First-principles data

At the DFT-r2SCAN level, L12 Al₃Y shows a heat of formation of -0.44 eV/atom. Experimentally, Al3Y (P63/mmc) has a formation enthalpy of -185.6 kJ/mol (Calvet calorimetry).

According to r²SCAN+rVV10 with HSE06 band edges, the cubic ZnS(110)/orthorhombic PtO₂(110) heterojunction has a valence band offset ΔE_v (positive if lower in PtO₂) of -0.531 eV and a conduction band offset ΔE_c (positive if lower in PtO₂) of 0.760 eV.

At the r²SCAN+rVV10 with HSE06 band edges level, fluorite-structured CaF₂(111) covered by K(110) shows an electron barrier height of 1.67 eV.

At the r²SCAN+rVV10 level, tetragonal BaO₂(001) deposited on tetragonal SnF₄(001) shows an interfacial work of separation of 0.305 J m⁻², a shortest nearest-neighbour distance across the interface of 2.55 Å and an interface dipole potential step ΔV of -2.39 eV.

At the HSE06+SOC level, the GaAs/Al₀.₂₅Ga₀.₇₅As₀.₈₇₅P₀.₁₂₅ heterojunction grown on GaAs(001) shows a conduction band offset ΔE_c (positive if lower in GaAs) of 0.230 eV, a valence band offset ΔE_v (positive if lower in Al₀.₂₅Ga₀.₇₅As₀.₈₇₅P₀.₁₂₅) of 0.183 eV, a calculated energy gap of GaAs of 1.30 eV and a calculated energy gap of Al₀.₂₅Ga₀.₇₅As₀.₈₇₅P₀.₁₂₅ of 1.72 eV.

According to r²SCAN+rVV10 with HSE06 band edges, F-43m CuCl(110) on Fm-3m ZrO2(110), fit 2 has a valence band offset ΔE_v (positive if lower in ZrO₂) of 2.59 eV and a conduction band offset ΔE_c (positive if lower in ZrO₂) of -0.0395 eV.

At the r²SCAN+rVV10 level, bcc Nb(100) deposited on cubic CaSe(100) shows a shortest nearest-neighbour distance across the interface of 2.74 Å and an interface dipole potential step ΔV of 1.18 eV.

According to r²SCAN+rVV10, cubic SrPd₂(111) deposited on cubic LuPd(111) has an interfacial work of separation of 2.45 J m⁻², a shortest nearest-neighbour distance across the interface of 2.60 Å and a ΔΦ (SrPd₂ relative to LuPd) of 0.115 eV.

At the r²SCAN+rVV10 level, Im-3m Li(100) on P4/mmm MnPt(001) shows an interfacial work of separation of 3.24 J m⁻², a shortest nearest-neighbour distance across the interface of 2.51 Å and a ΔΦ (Li relative to MnPt) of -2.22 eV.

At the r²SCAN+rVV10 with HSE06 band edges level, the fcc Al(110)/monoclinic LuTaO₄(010) contact (remark: this method failed a lab check: a barrier's change between two metals on one substrate) shows an electron barrier height of 0.474 eV and a hole barrier height of 5.23 eV.

According to DFT-r2SCAN, Pb₆SrBa(10-10) surface (P3m1) has a surface energy σ of 0.43 J m⁻².

According to DFT-r2SCAN, the interface between MgMo and HfSiO₄ (remark: a learned potential made the glass) has a separated-electrode WF of 3.31 eV and an unrelaxed W_sep of 1.49 J m⁻².